Formula; Symmetry; Case; Functional; Remark; Result; measured
In2Ga5P2As5; P1, #1; -; GW (G₀W₀@r2SCAN); -; "calculated largest gap near EF 1.345 eV; calculated HOMO-LUMO gap 1.345 eV"; -
CdHgGeSe4; I-4, #82; neutral missing mercury atom (v_Hg), 35-atom cell; B3LYP; doubtful; calculated largest gap near EF 1.379 eV; -
α-cristobalite GeO2; P41212; -; DD-PBE0; -; "calculated largest gap near EF 7.112 eV; calculated HOMO-LUMO gap 7.112 eV"; GeO2 (rutile, P42/mnm): band gap 4.68 eV
LN-type ZnTiO3; -; -; HSE06; -; "calculated largest gap near EF 4.486 eV; calculated HOMO-LUMO gap 4.486 eV"; ZnTiO3 (R-3): band gap 3.1 eV
InGa5P6; P2, #3; neutral missing phosphorus atom (v_P) (next to 3 Ga and 1 In), 24-atom cell; HSE06; -; "calculated largest gap near EF 0.324 eV; calculated HOMO-LUMO gap 0.000 eV"; -
In4Ga3P3Sb4; P1, #1; -; HSE06; -; "calculated largest gap near EF 0.580 eV; calculated HOMO-LUMO gap 0.580 eV"; -
CsYbI3; Pnma, #62; -; DD-r2SCANH; 4f levels left out; "calculated largest gap near EF 6.094 eV; calculated HOMO-LUMO gap 6.094 eV"; -
AgC2N3; Pnma; Mo substituting for Ag, 1 in 8; HSE06; -; "calculated largest gap near EF 1.821 eV; calculated HOMO-LUMO gap 1.821 eV; total spin moment per cell 5 μ_B"; -
InGa2Al3As6; R3, #146; -; HSE06; -; "calculated largest gap near EF 1.608 eV; calculated HOMO-LUMO gap 1.608 eV"; -
Ga3AlN2P2; Amm2, #38; -; HSE06; -; "calculated largest gap near EF 0.393 eV; calculated HOMO-LUMO gap 0.393 eV"; -
ZrSe3; P21/m, #11; -; DSH; -; "calculated largest gap near EF 1.250 eV; calculated HOMO-LUMO gap 1.250 eV"; band gap 1.1 eV (single crystal, 295 K, optical absorption)
CuSnBiSe3; P21/m, #11; neutral missing bismuth atom (v_Bi), 24-atom cell; r2SCAN; -; "calculated largest gap near EF 0.304 eV; calculated HOMO-LUMO gap 0.000 eV"; -